DFT results

Co3Pt4Cu in I4/mmm by r²SCAN (remark: the magnetic order is undecided) => site magnetic moment (max.) 2.32 μ_B, saturation magnetization 0.86 T, Fermi-level spin polarization magnitude 49 %, min(E_non-FM) − E_FM 1 meV per magnetic atom
CrGaFe2O6 in No. 7 by r²SCAN+U => site magnetic moment (max.) 3.90 μ_B, saturation magnetization 0.00 T, min(E_non-FM) − E_FM -131 meV per magnetic atom
SrNpS2 in R-3m by r²SCAN => site magnetic moment (max.) 3.71 μ_B, saturation magnetization 0.00 T, Fermi-level spin polarization magnitude 0.0 %, min(E_non-FM) − E_FM -223 meV per magnetic atom
Mn2Rh4AlSn in P4/mmm by r²SCAN => site magnetic moment (max.) 4.00 μ_B, saturation magnetization 0.94 T, Fermi-level spin polarization magnitude 34 %, min(E_non-FM) − E_FM 91 meV per magnetic atom
Ru2PbO6 in No. 162 by r²SCAN => site magnetic moment (max.) 1.34 μ_B, saturation magnetization 0.00 T, min(E_non-FM) − E_FM -220 meV per magnetic atom
Na3Sr2Bi5Ni2O18 in Cm by r²SCAN+U (remark: the magnetic order is undecided) => site magnetic moment (max.) 1.67 μ_B, saturation magnetization 0.10 T, Fermi-level spin polarization magnitude 78 %, min(E_non-FM) − E_FM 0.0 meV per magnetic atom
VMn2NiO6 in No. 1 by r²SCAN+rVV10 => site magnetic moment (max.) 3.74 μ_B, saturation magnetization 0.60 T, min(E_non-FM) − E_FM -51.5 meV per magnetic atom
Cr2NiSe4 in No. 12 by r²SCAN => site magnetic moment (max.) 2.81 μ_B, saturation magnetization 0.00 T, min(E_non-FM) − E_FM -35 meV per magnetic atom
potassium ruthenate in No. 12 by r²SCAN => site magnetic moment (max.) 0.80 μ_B, saturation magnetization 0.00 T, min(E_non-FM) − E_FM -8.5 meV per magnetic atom
monoclinic tricobalt tetraselenide by r²SCAN => site magnetic moment (max.) 2.09 μ_B, saturation magnetization 0.00 T, Fermi-level spin polarization magnitude 0.0 %, min(E_non-FM) − E_FM -74 meV per magnetic atom
MoAg2Cl4 in No. 124 by r²SCAN+U+rVV10 => site magnetic moment (max.) 2.62 μ_B, saturation magnetization 0.00 T, min(E_non-FM) − E_FM -207 meV per magnetic atom
Ni3S2Br2 in No. 186 by r²SCAN+rVV10 => site magnetic moment (max.) 1.38 μ_B, saturation magnetization 0.00 T
Cr5Li4O10 in No. 166 by r²SCAN (remark: the magnetic order is undecided) => site magnetic moment (max.) 2.44 μ_B, saturation magnetization 0.54 T, Fermi-level spin polarization magnitude 83 %, min(E_non-FM) − E_FM 0.0 meV per magnetic atom
ZnLaSi in No. 109 by r²SCAN => site magnetic moment (max.) 0.08 μ_B, saturation magnetization 0.05 T, Fermi-level spin polarization magnitude 37 %
NiKAsO4 in No. 148 by GGA-PBE => site magnetic moment (max.) 1.55 μ_B, saturation magnetization 0.00 T, min(E_non-FM) − E_FM -17 meV per magnetic atom [measured: ordered moment 1.8 μB (for Ni, neutron powder diffraction)]
RhBa3O5 in No. 123 by r²SCAN (remark: the magnetic order is undecided) => site magnetic moment (max.) 0.57 μ_B, saturation magnetization 0.00 T, Fermi-level spin polarization magnitude 0.0 %, min(E_non-FM) − E_FM -1 meV per magnetic atom